First-principles data

1. cubic Pb$_2$FeAsO$_6$ (space group Fm$\bar{3}$m): PET-OMat-S (machine-learned potential) (remark: not the ground state; without LO-TO splitting) maximum zone-center phonon frequency (no LO-TO splitting) 728 cm^-1
2. tetragonal Ru$_{13}$Ir$_3$ (space group P4/mmm): PBEsol (remark: without LO-TO splitting) maximum zone-center phonon frequency (no LO-TO splitting) 196 cm^-1
3. TiNiAgAl (space group F-43m): HSE12s (remark: without LO-TO splitting) maximum zone-center phonon frequency (no LO-TO splitting) 335 cm^-1
4. Y2HgAl (space group P4/mmm): PET-OMat-S (machine-learned potential) (remark: without LO-TO splitting) maximum zone-center phonon frequency (no LO-TO splitting) 227 cm^-1
5. triclinic C$_{10}$H$_8$BI$_2$N$_2$ (space group P$\bar{1}$): BEEF-vdW (remark: without LO-TO splitting) maximum zone-center phonon frequency (no LO-TO splitting) 3180 cm^-1
6. monoclinic IrGe$_2$ (space group C2/m): MACE-MPA-0 (machine-learned potential) (remark: without LO-TO splitting) maximum zone-center phonon frequency (no LO-TO splitting) 269 cm^-1
7. rhombohedral AgCu$_2$Al$_4$ (space group R$\bar{3}$m): PET-OMat-S (machine-learned potential) (remark: without LO-TO splitting) maximum zone-center phonon frequency (no LO-TO splitting) 300 cm^-1
8. cubic IrRuZnGa (space group F$\bar{4}$3m): PBEsol (remark: without LO-TO splitting) maximum zone-center phonon frequency (no LO-TO splitting) 231 cm^-1
9. trigonal Pt$_2$Ge$_3$ (space group P$\bar{3}$m1): SevenNet-0 (machine-learned potential) (remark: without LO-TO splitting) maximum zone-center phonon frequency (no LO-TO splitting) 160 cm^-1
10. bromoform (CHBr$_3$) (space group P6$_3$), pressure: 1.5 GPa: r²SCAN+D3(BJ) (remark: without LO-TO splitting) maximum zone-center phonon frequency (no LO-TO splitting) 3164 cm^-1
11. tetragonal In$_2$AsSb$_2$P$_5$ (space group I$\bar{4}$m2): PET-OMat-S (machine-learned potential) (remark: doubtful: it relaxed to a cell whose proportions differ from the given one's by over 8%; without LO-TO splitting) maximum zone-center phonon frequency (no LO-TO splitting) 284 cm^-1
12. trigonal PbZn$_5$S$_6$ (space group P3m1): PET-OMat-S (machine-learned potential) (remark: without LO-TO splitting) maximum zone-center phonon frequency (no LO-TO splitting) 329 cm^-1
13. cubic LiHfRhGe (space group F$\bar{4}$3m): WC (remark: without LO-TO splitting) maximum zone-center phonon frequency (no LO-TO splitting) 411 cm^-1
14. Sc2O3 (space group P-3m1): PBEsol (remark: without LO-TO splitting) maximum zone-center phonon frequency (no LO-TO splitting) 558 cm^-1; vs lab value: Sc2O3 (Ia-3): highest zone-centre phonon 669 cm⁻¹ (powder, Raman)
15. BeSn2HgSe4 (space group P2/m): PET-OMat-S (machine-learned potential) (remark: without LO-TO splitting) maximum zone-center phonon frequency (no LO-TO splitting) 410 cm^-1
16. orthorhombic TiNbRh$_6$Ga$_4$ (space group Cmmm): PET-MAD-S 1.6 (machine-learned potential) (remark: without LO-TO splitting) maximum zone-center phonon frequency (no LO-TO splitting) 253 cm^-1
17. Co4Ni3Cu (space group P2/m): MACE-MPA-0 (machine-learned potential) (remark: without LO-TO splitting) maximum zone-center phonon frequency (no LO-TO splitting) 275 cm^-1
18. orthorhombic Sr$_2$AuAl (space group Amm2): MACE-MPA-0 (machine-learned potential) (remark: without LO-TO splitting) maximum zone-center phonon frequency (no LO-TO splitting) 241 cm^-1
19. AlRuNi2C (space group P4/mmm): PET-OMat-S (machine-learned potential) (remark: without LO-TO splitting) maximum zone-center phonon frequency (no LO-TO splitting) 611 cm^-1
20. K$_2$O, isolated sheet, lattice parameters set to Tl$_2$O values: PBEsol (remark: without LO-TO splitting) maximum zone-center phonon frequency (no LO-TO splitting) 426 cm^-1
21. orthorhombic NbCoNi (space group Cmcm): HSE06 (remark: without LO-TO splitting) maximum zone-center phonon frequency (no LO-TO splitting) 318 cm^-1
22. trigonal Ca$_6$SO$_2$Br$_6$ (space group P$\bar{3}$1m): HSE06+D3(BJ) (remark: without LO-TO splitting) maximum zone-center phonon frequency (no LO-TO splitting) 348 cm^-1
23. Al8Sb7As (space group Fmm2): PET-OMAD-S+D3(BJ) (machine-learned potential) (remark: without LO-TO splitting) maximum zone-center phonon frequency (no LO-TO splitting) 351 cm^-1
24. triclinic C$_8$H$_6$O$_4$ (space group P$\bar{1}$): HSE06+D3(BJ) (remark: without LO-TO splitting) maximum zone-center phonon frequency (no LO-TO splitting) 3262 cm^-1
25. Sc4LiZnGa2 (space group P4/mmm): SevenNet-0 (machine-learned potential) (remark: without LO-TO splitting) maximum zone-center phonon frequency (no LO-TO splitting) 260 cm^-1
26. Fe5PtPdNi (space group Amm2): EAM (force field) (remark: without LO-TO splitting) maximum zone-center phonon frequency (no LO-TO splitting) 264 cm^-1
27. monoclinic SbAlCl$_6$ (space group C2/m): PET-OMat-S+D3(BJ) (machine-learned potential) (remark: without LO-TO splitting) maximum zone-center phonon frequency (no LO-TO splitting) 557 cm^-1
28. triclinic C$_4$F$_4$S$_3$ (space group P$\bar{1}$): r²SCAN+D3(BJ) (remark: without LO-TO splitting) maximum zone-center phonon frequency (no LO-TO splitting) 1531 cm^-1
29. cubic USi$_3$ (space group Pm$\bar{3}$m), (001) in-plane biaxial strain of +1%: HSE06 (remark: without LO-TO splitting) maximum zone-center phonon frequency (no LO-TO splitting) 318 cm^-1
30. tetragonal SrCu$_4$P$_3$ (space group P4/mmm): PET-OMat-S (machine-learned potential) (remark: without LO-TO splitting) maximum zone-center phonon frequency (no LO-TO splitting) 317 cm^-1
31. tetragonal LaPt$_2$Ga$_2$ (space group P4/nmm): PET-OMAD-S (machine-learned potential) (remark: without LO-TO splitting) maximum zone-center phonon frequency (no LO-TO splitting) 223 cm^-1
32. tetragonal Sc$_2$Rh$_4$Cu$_2$B (space group I4/mmm): PBEsol (remark: without LO-TO splitting) maximum zone-center phonon frequency (no LO-TO splitting) 623 cm^-1